Simulation summary

LDA gives Nb2VN3 (space group P-6m2) (at 8 GPa) a D(E) averaged from about 0.2 eV below to about 0.2 eV above EF of 0.153 states/eV per atom.

TPSS predicts that La2FeAlO6 (space group P4/mmm) (P = 12 GPa) has a D(E) averaged from about 0.2 eV below to about 0.2 eV above EF of 0.279 states/eV per atom and a DOS spin polarization near EF of -59.74 %.

PBE gives V3Mn (space group Cmmm) a D(E) averaged from about 0.2 eV below to about 0.2 eV above EF of 0.985 states/eV per atom and an average band velocity magnitude at EF of 3.624 10⁵ m/s.

PBE predicts that PtNi3Ge2Si2 (space group Pm) (biaxially strained by +1.5% in the (100) plane) has a D(E) averaged from about 0.2 eV below to about 0.2 eV above EF of 0.353 states/eV per atom, an energy relative to the unstrained structure of 3.973 meV atom⁻¹ and a mean in-plane stress (negative in compression) of 3.041 GPa.

LDA gives AgSbSe2 (space group R-3m) a D(E) averaged from about 0.2 eV below to about 0.2 eV above EF of 0.186 states/eV per atom and an average band velocity magnitude at EF of 5.521 10⁵ m/s.

LAK gives Ti4WC5 (space group R-3m) a D(E) averaged from about 0.2 eV below to about 0.2 eV above EF of 0.195 states/eV per atom.

PBE predicts that ordered Ta0.75Nb0.25Ru (space group Pmmm) has a D(E) averaged from about 0.2 eV below to about 0.2 eV above EF of 0.863 states/eV per atom.

AM05 predicts that ThFe2 (space group Fd-3m) has a D(E) averaged from about 0.2 eV below to about 0.2 eV above EF of 1.360 states/eV per atom, a DOS spin polarization near EF of -53.81 % and a maximum spin magnetic moment on a single atom of 1.650 μ_B.

r2SCAN+rVV10 predicts that MoReS4 (space group P-6m2) has a D(E) averaged from about 0.2 eV below to about 0.2 eV above EF of 0.400 states/eV per atom, a DOS spin polarization near EF of 59.24 % and a maximum spin magnetic moment on a single atom of 0.747 μ_B.

revPBE+SOC gives Ni3Cu3Sn2 (space group Pm) (-3% uniaxial strain along [100]) a D(E) averaged from about 0.2 eV below to about 0.2 eV above EF of 0.492 states/eV per atom.

PBE gives MoTaC2 (space group P-3m1) a D(E) averaged from about 0.2 eV below to about 0.2 eV above EF of 0.584 states/eV per atom and an average band velocity magnitude at EF of 3.829 10⁵ m/s.

LDA gives Fe2GaAs (space group P21) (-2% biaxial strain in the (001) plane) a D(E) averaged from about 0.2 eV below to about 0.2 eV above EF of 1.066 states/eV per atom, an energy relative to the unstrained structure of 10.01 meV atom⁻¹ and a mean in-plane stress (negative in compression) of -6.957 GPa.

PBE gives Pb3Si5 (space group Pmm2) (+0.5% uniaxial strain along [100]) a D(E) averaged from about 0.2 eV below to about 0.2 eV above EF of 0.213 states/eV per atom.

r²SCAN gives Ti2AlN (space group P63/mmc) a D(E) averaged from about 0.2 eV below to about 0.2 eV above EF of 0.456 states/eV per atom.

r²SCAN gives Ca3Hg3As2P (space group P-6) a D(E) averaged from about 0.2 eV below to about 0.2 eV above EF of 0.349 states/eV per atom.

r2SCAN+D3(BJ) gives NaGaSeTe (space group P-6m2) (constrained to the InGaSeTe lattice) a D(E) averaged from about 0.2 eV below to about 0.2 eV above EF of 0.688 states/eV per atom.

PBEsol predicts that PtFe3SiS2 (space group R-3m) (constrained to the PtCo3SiS2 lattice) has a D(E) averaged from about 0.2 eV below to about 0.2 eV above EF of 1.015 states/eV per atom, a DOS spin polarization near EF of -18.87 % and a maximum spin magnetic moment on a single atom of 1.695 μ_B.

LAK predicts that LiMgPt4 (space group P-6) has a D(E) averaged from about 0.2 eV below to about 0.2 eV above EF of 0.429 states/eV per atom.

LAK gives NbSiC2 (space group P3m1) (biaxially strained by +2% in the (0001) plane) a D(E) averaged from about 0.2 eV below to about 0.2 eV above EF of 0.267 states/eV per atom.

PBE gives Co2SSb2O (space group Pm) (biaxially strained by +0.75% in the (010) plane) (remark: doubtful) a D(E) averaged from about 0.2 eV below to about 0.2 eV above EF of 0.240 states/eV per atom.

r²SCAN gives AgCu2Sb (space group F-43m) (P = 6 GPa) a D(E) averaged from about 0.2 eV below to about 0.2 eV above EF of 0.276 states/eV per atom and an average band velocity magnitude at EF of 6.495 10⁵ m/s.

PBEsol predicts that LuIn3 (space group Pm-3m) (biaxially strained by -3.6% in the (001) plane) has a D(E) averaged from about 0.2 eV below to about 0.2 eV above EF of 0.441 states/eV per atom, an energy relative to the unstrained structure of 26.02 meV atom⁻¹ and a mean in-plane stress (negative in compression) of -4.947 GPa.

PBEsol gives Zn3PAs (space group Pmm2) a D(E) averaged from about 0.2 eV below to about 0.2 eV above EF of 0.116 states/eV per atom.

PBEsol gives AlLa (space group Pm-3m) a D(E) averaged from about 0.2 eV below to about 0.2 eV above EF of 0.451 states/eV per atom, an average band velocity magnitude at EF of 4.079 10⁵ m/s, a polycrystalline shear modulus in the Voigt-Reuss-Hill approximation of 32.56 GPa, a VRH-averaged elastic modulus E of 81.51 GPa, an elastic stiffness c11 of 75.03 GPa and an elastic stiffness c12 of 44.52 GPa.

LAK predicts that Ti2HfMoSi4 (space group Pmm2) (P = 4 GPa) (remark: doubtful) has a D(E) averaged from about 0.2 eV below to about 0.2 eV above EF of 0.496 states/eV per atom.

PBEsol gives ZrTaNb2N4 (space group P-6m2) a D(E) averaged from about 0.2 eV below to about 0.2 eV above EF of 0.218 states/eV per atom.

In the lab, unstrained BaMn2Sb2 (tetragonal ThCr2Si2-type, I4/mmm) shows an ordered moment of 3.83 μB (single crystal, for Mn, 6 K, single-crystal neutron diffraction). PBE gives BaMn2Sb2 (space group I4/mmm) (uniaxial strain ∥ [110]: +2.4%, transverse dimensions constant) (remark: not the ground state) a D(E) averaged from about 0.2 eV below to about 0.2 eV above EF of 0.821 states/eV per atom, a DOS spin polarization near EF of -39.58 % and a maximum spin magnetic moment on a single atom of 4.141 μ_B.

LDA gives TiSi (space group Cmmm) (+3% biaxial strain in the (001) plane, other dimensions held) a D(E) averaged from about 0.2 eV below to about 0.2 eV above EF of 0.572 states/eV per atom, an energy relative to the unstrained structure of 23.10 meV atom⁻¹ and a mean in-plane stress (negative in compression) of 8.397 GPa.

PBEsol predicts that YFe5 (space group P6/mmm) has a D(E) averaged from about 0.2 eV below to about 0.2 eV above EF of 0.867 states/eV per atom, a DOS spin polarization near EF of 12.59 % and a maximum spin magnetic moment on a single atom of 2.034 μ_B.

vdW-DF predicts that CuNiSn2 (space group P-3m1) has a D(E) averaged from about 0.2 eV below to about 0.2 eV above EF of 0.465 states/eV per atom and an average band velocity magnitude at EF of 7.657 10⁵ m/s.

PBEsol gives TiNiSi2 (space group P4/mmm) (biaxially strained by +1.5% in the (001) plane) a D(E) averaged from about 0.2 eV below to about 0.2 eV above EF of 0.471 states/eV per atom, an energy relative to the unstrained structure of 4.054 meV atom⁻¹ and a mean in-plane stress (negative in compression) of 3.939 GPa.

PBEsol gives SrAl2 (space group Fd-3m) (on the lattice of CaAl2) a D(E) averaged from about 0.2 eV below to about 0.2 eV above EF of 0.462 states/eV per atom, an orientationally averaged unscreened plasma frequency of 5.160 eV and a product of resistivity and electron mean free path, averaged over directions of 12.73 10⁻¹⁶ Ω m².